Calculated properties

Task: estimate the r2SCAN+rVV10 result for RbPaSe3 (space group Pnma, #62).
Answer: volume 31.9 Å³ per atom

Q: What does r²SCAN give for LiSrLa2AsS3 (space group Pmn2_1, #31)?
A: The volume is 26.8 Å³ per atom.

Task: estimate the r²SCAN result for Tl2CeCl6 (space group Fm-3m, #225).
Answer: volume 30.3 Å³ per atom

Q: What does r²SCAN give for NaLaTcH7 (space group P-42_1m, #113)?
A: The volume is 11.2 Å³ per atom.

Q: What does r²SCAN give for EuMgGa (space group Pnma, #62)?
A: The volume is 25.3 Å³ per atom.

Q: What does r2SCAN+rVV10 give for HfOS (space group P213)?
A: The volume is 15.1 Å³ per atom.

Task: estimate the PBE result for UNi2 (space group P6_3/mmc, #194).
Answer: volume 14.5 Å³ per atom
Experiment gives UNi2 (P63/mmc) a volume of 14.69 Å³/atom (diffraction).

Task: estimate the r²SCAN result for MnPd2F6 (space group P4_2/mnm, #136).
Answer: volume 13.6 Å³ per atom

Task: estimate the r2SCAN+U result for Mo2Si4O7(PO4)4 (space group P-1, #2).
Answer: volume 13.8 Å³ per atom
When it is measured, the volume is 13.73 Å³/atom (diffraction).

Q: What does r²SCAN give for IrCuB (space group Fddd)?
A: The volume is 11.9 Å³ per atom.
In experiments on IrCuB (Fdd2), the volume is 11.74 Å³/atom (diffraction).

Q: What does r²SCAN give for palmierite-type Pb3V2O8?
A: The volume is 14.5 Å³ per atom.
In the lab, it shows a volume of 16.27 Å³/atom (diffraction).

Task: estimate the r²SCAN result for Zn2AlF7 (space group I4/mmm, #139).
Answer: volume 21.0 Å³ per atom

Task: estimate the r2SCAN+rVV10 result for Zr2IBr5 (space group Amm2, #38).
Answer: volume 32.3 Å³ per atom

Task: estimate the r2SCAN+rVV10 result for Cs2HgPdCl6 (space group P4/mmm, #123).
Answer: volume 27.2 Å³ per atom
In experiments on Cs2HgPdCl6 (I4/mmm), the volume is 30.03 Å³/atom (diffraction).

Task: estimate the rev-vdW-DF2 result for AgAuBr2Cl2 (space group P2_1/c, #14).
Answer: volume 25.9 Å³ per atom

Q: What does r²SCAN give for GdPd6Bi (space group Fm-3m, #225)?
A: The volume is 17.3 Å³ per atom.

Q: What does r2SCANh give for RaAlSiH (space group P3m1, #156)?
A: The volume is 22.5 Å³ per atom.

Q: What does r²SCAN give for Ru2OsIr (space group Pmm2)?
A: The volume is 13.8 Å³ per atom.

Task: estimate the r²SCAN result for CrTh2VS6 (space group P2_1/m, #11).
Answer: volume 20.6 Å³ per atom

Q: What does r²SCAN give for LiTaPt2 (space group C2/m, #12)?
A: The volume is 15.1 Å³ per atom.

Q: What does r2SCAN+rVV10 give for K2PtAt6 (space group P4/mnc, #128)?
A: The volume is 39.6 Å³ per atom.

Q: What does HSEsol give for Pb3S2I2 (space group C2/m, #12)?
A: The volume is 34.2 Å³ per atom.

Q: What does PBE give for Sc4Mg4B6O5 (space group R-3m, #166)?
A: The volume is 10.1 Å³ per atom.

Task: estimate the r2SCAN+rVV10 result for Cu3Mn2O4F2 (space group C2/m, #12).
Answer: volume 11.3 Å³ per atom